DFT results

Compound  Symmetry  Case  Functional  Remark  Result  experiment
InGaP2  P3m1  +2.4% biaxial strain in the (0001) plane  DFT-PBEsol  without LO-TO splitting  highest-frequency Γ mode without LO–TO splitting 344 cm^-1  unstrained InGaP2 (alloy, F-43m): highest zone-centre phonon 372 cm⁻¹ (infrared transmission)
HgZnSe2  P3m1  +1.2% uniaxial strain along [1-100]  PET-OMat-S (machine-learned potential)  -  strain energy per atom 0.619 meV per atom; uniaxial stress (tension positive) 0.608 GPa  -
Al5InSb6 (aluminum indium antimonide)  P31m  +2% biaxial strain in the (0001) plane  DFT (LDA)  doubtful  low-frequency dielectric constant 14.1  -
CoNi2GeSi2  Pm  -  DFT-PBEsol  -  theoretical band-gap energy 0.00 eV  -
KLiTa2O6 (potassium lithium tantalum oxide)  R3  +3% uniaxial strain along [0001], other dimensions held  DFT-PBEsol  -  average distance from each atom to its closest neighbor 2.013 Å; smallest first-neighbour distance of tantalum 1.906 Å; longest center-to-vertex distance in the Ta coordination polyhedron 2.117 Å  -
TiSiC2  P6_3mc  -1.5% biaxial strain in the (0001) plane  PET-MAD-S 1.6 (machine-learned potential)  -  mean atomic volume 11.4 Å3/atom  -
daubréelite (iron thiochromite)  -  at 8 GPa  DFT-PBE  -  theoretical band-gap energy 0.00 eV  -
Ba-Sr-Bi compound BaSrBi6  P4/mmm  -2% uniaxial strain along [100]  DFT-PBEsol  doubtful  electronic DOS in a window of about ±0.2 eV centered on the Fermi energy 0.532 states/eV per atom; strain energy per atom 0.846 meV per atom  -